Simulation summary

DFT (r2SCAN) run on B4 MgO, (10-10)-oriented surface, 8.6 Å film finished: valence band maximum below the vacuum level = 5.66 eV [expt.: MgO (Fm-3m): ionisation energy = 9.1 eV (UPS)]
DFT (LDA) run on chalcopyrite CuGaSe2 (I-42d), (110) surface, 5.9 Å film finished: valence band maximum below the vacuum level = 5.51 eV
DFT (r2SCAN) run on Rb2PdC2 (P-3m1, #164), (11-20)-oriented surface, 8.0 Å film finished: valence band maximum below the vacuum level = 2.63 eV
PBE+D3 run on AgPS3 (C2/m, #12), (110)-oriented surface, 22.6 Å film finished: valence band maximum below the vacuum level = 5.69 eV
PBEsol+D3(BJ) run on δ-GaSe (P63mc, #186), isolated sheet, 2 layers finished: valence band maximum below the vacuum level = 5.43 eV [expt.: GaSe (P-6m2): ionisation energy = 5.4 eV (ultraviolet photoemission in ultrahigh vacuum)]
r²SCANh run on zinc-blende SiGe (F-43m), (110) surface, 9.9 Å film, hydrogen-capped finished: valence band maximum below the vacuum level = 4.94 eV
PBEsol+D3 run on KH2N (P42/ncm, #138), (100)-oriented surface, 12.4 Å film finished: valence band maximum below the vacuum level = 3.43 eV
DFT-PBE run on wurtzite AlN (P63mc), (11-20) surface, 9.4 Å film finished: valence band maximum below the vacuum level = 5.82 eV [expt.: AlN (P63mc): ionisation energy = 9.5 eV (air-exposed epitaxial film, unchanged after sputter and anneal, synchrotron ARUPS)]
PW91 run on wurtzite CdS (P63mc), (11-20) surface, 6.3 Å film finished: valence band maximum below the vacuum level = 6.07 eV [expt.: CdS (P63mc): ionisation energy = 7.21 eV]
r²SCAN+D3(BJ)-ATM run on Cu2InAlO4 (P-3m1, #164), (10-10)-oriented surface, 10.6 Å film finished: valence band maximum below the vacuum level = 4.86 eV
LAK run on Li4NF (I41/a, #88), (001)-oriented surface, 4.9 Å film finished: valence band maximum below the vacuum level = 2.64 eV
DFT-PBEsol run on KF (Fm-3m, #225), (110)-oriented surface, 15.0 Å film finished: valence band maximum below the vacuum level = 5.64 eV [expt.: KF (Fm-3m): ionisation energy = 10.44 eV (photoelectric threshold)]
DFT-PBE run on ordered Sn0.25Si0.25Ge0.5 (R3m, #160), (11-20)-oriented surface, 8.2 Å film, hydrogen-capped finished: valence band maximum below the vacuum level = 4.53 eV
DFT-PBE run on monoclinic HfO2 (P21/c, #14), (010)-oriented surface, 7.7 Å film finished: valence band maximum below the vacuum level = 3.73 eV
DFT (LDA) run on TiS3 (P21/m, #11), isolated sheet, 3 layers finished: valence band maximum below the vacuum level = 5.53 eV
DFT-PBE run on orthorhombic PbF2, (001)-oriented surface, 7.8 Å film finished: valence band maximum below the vacuum level = 6.61 eV
DFT-PBE run on alpha-MoO3, isolated sheet, 2 layers finished: valence band maximum below the vacuum level = 8.09 eV [expt.: MoO3 (Pnma): ionisation energy = 9.5 eV]
DFT (LDA) run on vacancy-ordered double perovskite Rb2PdCl6, (111)-oriented surface, 22.8 Å film finished: valence band maximum below the vacuum level = 6.85 eV
DFT (LDA) run on PbGeCSi (P3m1, #156), (11-20)-oriented surface, 3.8 Å film finished: valence band maximum below the vacuum level = 4.88 eV
HSE06@PBE run on BiSbTe2Se, sheet (remark: doubtful) finished: valence band maximum below the vacuum level = 5.46 eV
DFT-PBE run on Ag2O3 (Fdd2, #43), (010)-oriented surface, 6.4 Å film finished: valence band maximum below the vacuum level = 6.89 eV
DFT-PBEsol run on wurtzite AlP (P63mc), (11-20) surface, 5.8 Å film finished: valence band maximum below the vacuum level = 5.78 eV
PBE+D3 run on K4ZnP2 (R-3m, #166), (11-20)-oriented surface, 8.5 Å film finished: valence band maximum below the vacuum level = 2.78 eV
HSE06@PBE run on monoclinic GaAlO3, (100)-oriented surface, 17.7 Å film finished: valence band maximum below the vacuum level = 8.42 eV